First-principles data

We ran r²SCAN on triclinic GaO$_{6}$Y$_{3}$ (P$\bar{1}$) (no spin) and found that its volume is 13.1 Å³ per atom.
When the cubic Re$_{2}$TaTi(110) surface (Fm$\bar{3}$m) is calculated with r²SCAN, the surface energy is 3.28 J/m².
We ran r²SCAN on Fe6SnGe (P4/mmm) and found that its formation energy is 0.05 eV per atom.
We ran r²SCAN, from the Fermi surface on Hf2CoAl8 (P4/mmm) and found that its mean plasma frequency is 4.46 eV.
We ran B3LYP on La7YAg8O16 (R-3m) and found that its volume is 19.7 Å³ per atom.
When orthorhombic Ga$_{3}$Rh$_{2}$Sr (Cmcm) is calculated with r²SCAN, the bulk modulus is 102 GPa.
In the lab, YRuO3 (Pnma) shows a band gap of 0.07 eV (temperature dependence of resistivity). When YRuO3 (Pnma) is calculated with HSE06, the theoretical least direct gap is 1.84 eV, the density is 6.96 g/cm³ and the energy above competing phases is 42 meV/atom.
We ran HSE06 on LaY7O12 (C2/c) and found that its electronic permittivity is 3.59, its lowest optical vibration at Γ is 76 cm⁻¹ and its highest vibration at Γ, with the longitudinal shift is 620 cm⁻¹.
When the (120) surface of Zn5Se4S (I-4) is calculated with r²SCAN, the ionization potential is 6.02 eV.
When orthorhombic As$_{2}$Cs$_{2}$Ni (Cmcm) is calculated with HSE06, the theoretical least direct gap is 1.83 eV and the theoretical band gap with spin-orbit coupling is 1.57 eV.
When tetragonal AlGa$_{3}$P$_{4}$ (I$\bar{4}$2m) is calculated with HSE06, the theoretical band gap is 2.29 eV.
We ran r²SCAN on Y4Al2O9 (P21/c) and found that its depth of the self-trapped hole's level is 2.46 eV and its hole self-trapping energy is 0.979 eV.